Simulation summary

tetragonal BiMgTaO₆ [P-42₁m] was studied in HSE06, where its calculated smallest direct gap equals 1.80 eV.
monoclinic NaLu₂NbO₆ [Pc] was studied in HSE06, where its calculated smallest direct gap equals 5.31 eV and its density equals 7.48 g/cm3.
LuOCl [R-3m] was studied in HSE06, where its calculated smallest direct gap equals 6.33 eV.
monoclinic NaTaF₄ [P2₁/c] was studied in HSE06, where its calculated smallest direct gap equals 2.29 eV.
Within r²SCANh, tetragonal Lu₂BiO₄Br [P4mm] is found to have a calculated smallest direct gap of 3.37 eV, a density of 8.73 g/cm3 and a formation energy with respect to competing phases of 55 meV per atom.
triclinic Y₆PtI₁₀ [P-1] was studied in HSE06, where its calculated smallest direct gap equals 1.22 eV and its calculated E_gap with SO coupling equals 1.06 eV.
cubic Na₂AgSb [F-43m] was studied in HSE06, where its calculated smallest direct gap equals 0.29 eV.
RbHgCl3 [C2/m] was studied in r²SCAN+rVV10, where its calculated smallest direct gap equals 2.46 eV.
orthorhombic FeSi₂ [Cmce] was studied in HSE06, where its calculated smallest direct gap equals 1.69 eV. Experiment gives it a smallest direct gap of 0.89 eV (β, 85 K, optical measurements).
T′-La₂PdO₄ was studied in HSE06, where its calculated smallest direct gap equals 1.31 eV.
trigonal KAlGe₃O₈ [P-3m1] was studied in r²SCAN+rVV10, where its calculated smallest direct gap equals 5.23 eV.
orthorhombic Zn₄Si₂O₇(OH)₂·H₂O [Imm2] was studied in HSE06, where its calculated smallest direct gap equals 5.49 eV.
Within HSE06, orthorhombic LuBiSe₃ [Cmc2₁] is found to have a calculated smallest direct gap of 2.30 eV.
triclinic Li₃BO₃ [P-1] was studied in HSE06, where its calculated smallest direct gap equals 7.07 eV.
Within HSE06, orthorhombic Mn(SeH)₂ [Fdd2] is found to have a calculated smallest direct gap of 3.80 eV.
Within HSE06, rhombohedral Ca₂Bi₂TeCl₅ [R-3m] is found to have a calculated smallest direct gap of 0.53 eV.
Within HSE06, alpha-RbN3 [I4/mcm] is found to have a calculated smallest direct gap of 5.60 eV.
Within r²SCAN, Ba2PbFeO6 [I4mm] is found to have a calculated smallest direct gap of 0.26 eV.
Si3B2C3S2 [P3m1] was studied in HSE06, where its calculated smallest direct gap equals 3.98 eV.
triclinic Cs₃V₂O₃(O₂)F₅ [P-1] was studied in HSE06, where its calculated smallest direct gap equals 3.84 eV.
Within HSE06, RbCuO [I4/mmm] is found to have a calculated smallest direct gap of 2.74 eV.
Within r²SCANh, SrZn2P2 [P-3m1] is found to have a calculated smallest direct gap of 1.81 eV, a density of 4.55 g/cm3 and a formation energy with respect to competing phases of -102 meV per atom. Measurements on it find a smallest direct gap of 1.89 eV (powder, diffuse reflectance).
Tl3Cu3Ta2S8 [C2] was studied in HSE06, where its calculated smallest direct gap equals 3.00 eV.
Within HSE06, orthorhombic Li₄Ti₃O₈ [F222] is found to have a calculated smallest direct gap of 3.70 eV.